Simulation summary

germanane (GeH) [P6_3mc] by HSE06 hybrid DFT → calculated VBM–CBM gap 1.78 eV
barium actinium arsenide Ba2Ac3As4 [R-3m] by r2SCAN meta-GGA → calculated VBM–CBM gap 0.00 eV
Cs4GeS4 [P4_2/nmc] by GGA-PBE → heat of formation -1.06 eV atom⁻¹
In5P3S3 [Pmm2] by r2SCAN+rVV10 → heat of formation -0.50 eV atom⁻¹
FOTi [I4_1md] by r2SCAN meta-GGA → calculated VBM–CBM gap 0.00 eV
intermetallic Ti2TaSn [P4_2/mmc] by GGA-PBE → magnetic moment 0.09 μB per atom
sodium copper iron fluoride NaCuFeF6 [C2] by r2SCAN meta-GGA → calculated VBM–CBM gap 1.36 eV
intermetallic RhZn2 [Pnma] by r2SCAN meta-GGA → total DOS at the Fermi energy 0.316 per eV per atom
calcium manganese rhenium oxide Ca2MnReO6 [R3] by r2SCAN meta-GGA → magnetic moment 0.00 μB per atom
CsNaZnCl4 [I-4] by r2SCANh → volume 33.1 A^3/atom
Ca4LaSb4 [P6322] by GGA-PBE → heat of formation -0.94 eV atom⁻¹
barium silver selenide BaAg2Se2 [I4/mmm] by HSEsol → calculated VBM–CBM gap 1.53 eV
iron thallium arsenide FeTlAs [P4/mmm] by GGA-PBE → magnetovolume expansion 3.00 %, magnetic deformation ΣM 0.61 %
intermetallic Pd6BeIn2 [P-62m] by r2SCAN meta-GGA → modulus of rigidity 35 GPa, E 98 GPa
IrGe3P3 [Cm] by HSE06 hybrid DFT → calculated VBM–CBM gap 1.73 eV
rubidium gadolinium telluride RbGdTe2 [R-3m] by GGA-PBE → volume 38.8 A^3/atom
Ac2MnO6Si [Fm-3m] by r2SCAN meta-GGA → volume 12.1 A^3/atom
magnesium beryllium hydride MgBe2H6 [I-42d] by r2SCAN meta-GGA → heat of formation -0.10 eV atom⁻¹
potassium selenide K2Se3 [Cmc2_1] by GW (G0W0 from r2SCAN) → calculated VBM–CBM gap 1.99 eV
copper scandium sulfide CuScS2 [P3m1] by r2SCANh → volume 18.2 A^3/atom [experiment: volume = 18.40 Å³/atom (diffraction)]
sodium copper tin selenide NaCuSnSe2 [P4/nmm] by HSEsol → calculated VBM–CBM gap 0.54 eV
LiCoMnF6 [P42nm] by r2SCAN+U → heat of formation -2.73 eV atom⁻¹
ThTe [P63/mmc] by r2SCAN meta-GGA → bulk modulus B 78 GPa [experiment: ThTe (Pm-3m): bulk modulus = 102 GPa (high-pressure X-ray diffraction)]
C2NaO6Y [P-6c2] by r2SCAN meta-GGA → magnetic moment 0.00 μB per atom